InPt₅Pd₂ (I4/mmm, #139) | SOGGA11 | atomic volume: 15.7 Å³ per atom
ordered PbHf₀.₅Ti₀.₅O₃ (P4/mmm, #123) | MACE-MPA-0 (machine-learned potential) | atomic volume: 13.5 Å³ per atom
ordered Mg₀.₂₅Cd₀.₂₅Hg₀.₅Te (I4̄m2, #119) | MACE-MPA-0 (machine-learned potential) | atomic volume: 29.5 Å³ per atom
RuAl₃ (P6₃/mmc, #194), biaxial ε∥ = +1%, (112̄0) plane | DFT-r2SCAN | atomic volume: 15.4 Å³ per atom
BaAg₂SiO₃Se (Cmm2, #35) | DFT-HSE06 | atomic volume: 18.3 Å³ per atom
Ga₂Se₂Te (I4₁md, #109) | MACE-MPA-0 (machine-learned potential) | atomic volume: 30.0 Å³ per atom; vs measured: volume = 28.26 Å³/atom (diffraction)
niobium arsenide (I4₁md, #109), uniaxially strained by -2.25% along [110] | DFT-HSE06 | atomic volume: 17.0 Å³ per atom; vs measured: unstrained NbAs (I41md): volume = 17.39 Å³/atom (diffraction)
Ca₃Ag₂Ga (P4/mmm, #123) | DFT-HSE06 | atomic volume: 25.9 Å³ per atom
C₂H₄Sb₄ (Cc, #9), at 3 GPa | HSE06+D3(BJ) | atomic volume: 14.9 Å³ per atom
Co₂Pt₃Ni₂ (R3m, #160) | EAM (force field) | atomic volume: 12.8 Å³ per atom
AuAg2Sn4 (C2/m) | HSE12s | atomic volume: 23.5 Å³ per atom
HfZr₂GeS₈ (C222, #21) | MS1 | atomic volume: 24.5 Å³ per atom
SiCl2F3I (Cmce), at 1 GPa | PET-MAD-S 1.6+D3(BJ) (machine-learned potential) | atomic volume: 20.9 Å³ per atom
Ti8AgPdZn2 (I4/mmm) | r2SCAN+rVV10 | atomic volume: 16.1 Å³ per atom
ZrSnSSe₃ (Cm, #8) | r2SCAN+rVV10 | atomic volume: 25.6 Å³ per atom
C7H6ClN3O4S2 (P1), +1% biaxial strain in the (001) plane | r2SCAN+D3(BJ) | atomic volume: 11.3 Å³ per atom; vs measured: unstrained C7H6ClN3O4S2 (P1): volume = 11.34 Å³/atom (130 K, diffraction)